First-principles data

| compound | symmetry | case | theory | remark | result | observed |
|---|---|---|---|---|---|---|
| ordered Si₁.₅Sn₀.₅C | P3m1, #156 | -1.2% biaxial strain in the (0001) plane | GGA-PBE | - | atomic volume 15.7 Å³/atom | - |
| Hg₆PbS₇ | R3m, #160 | - | GGA-PBE | - | atomic volume 28.2 Å³/atom | - |
| ordered Sc₀.₅Ga₀.₅N | P3̄m1, #164 | - | WC | doubtful: it includes the strain energy of another functional's geometry | ΔE_f -1.10 eV atom⁻¹ | - |
| boron nitride | - | 2D form, -1.2% uniaxial strain along a shortest lattice vector | GGA-PBE | - | conduction band minimum below the vacuum level 1.21 eV | - |
| Ni3Sn2Bi2 | Cm | at 9 GPa | GGA-PBE | - | atomic volume 18.5 Å³/atom | - |
| AlN₃Zr₄ | P6₃/mmc, #194 | at 7.5 GPa | DFT-LDA | - | atomic volume 13.3 Å³/atom | - |
| PdAgCuSb | P3m1 | - | GGA-PBEsol | - | ΔE_f 0.10 eV atom⁻¹ | - |
| BiHf₂KO₆ | Amm2, #38 | - | r²SCAN | - | ΔE_f -2.98 eV atom⁻¹ | - |
| ordered Zr₀.₅Ti₀.₅ | P3̄m1, #164 | - | r²SCAN | doubtful: it includes the strain energy of another functional's geometry | ΔE_f 0.08 eV atom⁻¹ | - |
| hafnium diselenide | - | 2D form | GGA-PBE | - | valence band maximum below the vacuum level 6.47 eV | - |
| Cd₃S₂Te | P3m1, #156 | - | GGA-PBEsol | - | VRH shear modulus G 15.12 GPa; E_Hill 41.36 GPa; C11 77.10 GPa; C12 41.66 GPa; C13 37.01 GPa; C33 85.19 GPa | - |
| cubic cesium lead bromide | - | - | DFT-LDA | - | atomic volume 38.6 Å³/atom | volume 40.45 Å³/atom (diffraction) |
| tungsten disulfide | - | 2D form | PET-MAD-S 1.6 (machine-learned potential) | - | lowest zone-center optical phonon frequency (negative if imaginary) 260.5 cm^-1 | - |
| Ge₂Si₂TiZr | P2, #3 | +0.5% biaxial strain in the (001) plane | MACE-MPA-0 (machine-learned potential) | - | E_strained − E_unstrained 0.593 meV per atom; average in-plane stress (σ_xx + σ_yy)/2 (tensile > 0) 1.159 GPa | - |
| Mo₄NbP₆Ta | Cm, #8 | - | PET-OMAD-S (machine-learned potential) | - | bulk modulus B 206 GPa | - |
| Ru₃Si₃VZr₂ | Amm2, #38 | - | BLYP | - | net spin moment 0.12 μB per atom | - |
| niobium ditelluride | - | 2D form | r²SCAN | without LO-TO splitting | ω_max(Γ) 267 cm^-1 | - |
| Al₂BiLuO₆ | P4/mmm, #123 | - | GGA-PBE | - | electron effective mass m* 0.33 m0 | - |
| AgCuIn₄ | I422, #97 | - | vdW-DF-C09 | - | density of states within about 0.2 eV of the Fermi energy 0.390 states/eV per atom; VRH shear modulus G 25.27 GPa; E_Hill 67.61 GPa; C11 109.7 GPa; C12 49.86 GPa; C13 46.20 GPa | - |
| Ga2AsCl | Pmn21 | +2% biaxial strain in the (001) plane, other dimensions held | GGA-PBEsol | - | lowest zone-center optical phonon frequency (negative if imaginary) 47.00 cm^-1 | - |
| KTlAl2Cl8 | Cmmm | - | r²SCAN | doubtful: it includes the strain energy of another functional's geometry | ΔE_f -1.66 eV atom⁻¹ | - |
| AgCs₄LiO₈V₂ | Cm, #8 | +3% uniaxial strain along [100] | GGA-PBEsol | - | E_strained − E_unstrained 1.213 meV per atom; σ (uniaxial, tension positive) 0.741 GPa | - |
| Br₂CuO₂Sr₂ | I4/mmm, #139 | +2.4% biaxial strain in the (100) plane, other dimensions held | PBE+D3(BJ) | - | density of states within about 0.2 eV of the Fermi energy 0.141 states/eV per atom; E_strained − E_unstrained 6.126 meV per atom; average in-plane stress (σ_xx + σ_yy)/2 (tensile > 0) 2.179 GPa | - |
| ordered In₀.₂₅Ga₀.₇₅Sb | Amm2, #38 | - | PBE+D3 | - | ΔE_f -0.14 eV atom⁻¹ | - |
| COTl₂ | P3m1, #156 | - | GGA-PBE | - | density of states within about 0.2 eV of the Fermi energy 0.227 states/eV per atom; avg. Fermi velocity v_F 4.121 10⁵ m/s | - |
| Th2Al | I4/mcm | - | GGA-PBEsol | - | lowest zone-center optical phonon frequency (negative if imaginary) 71.38 cm^-1 | - |
| C₂CsLuO₆ | C2/c, #15 | - | GGA-PBEsol | - | electron effective mass m* 1.04 m0 | - |
| SSeSn | P6₃mc, #186 | on the lattice of WSSe | DFT-LDA | - | density of states at the Fermi level 0.558 states/eV per atom | - |
| S₂Se₂SnTi | P3m1, #156 | - | B3LYP | doubtful: the step to a band edge, which was taken from another method's bands, may not hold here | theoretical VBM–CBM gap 1.16 eV | - |
| Y2PCl3 | P4/mmm | - | PET-MAD-S 1.6 (machine-learned potential) | - | atomic volume 27.1 Å³/atom | - |
| ordered Al₀.₇₅In₀.₂₅N | I4/mmm, #139 | +1.2% uniaxial strain along [001] | DFT-LDA | doubtful | m_h* (harmonic average over directions) 0.457 m0 | - |
| ordered Zr₀.₅Ti₀.₅Cu | Cm, #8 | +0.5% uniaxial strain along [001] | GGA-PBEsol | - | net spin moment 0.00 μB per atom | - |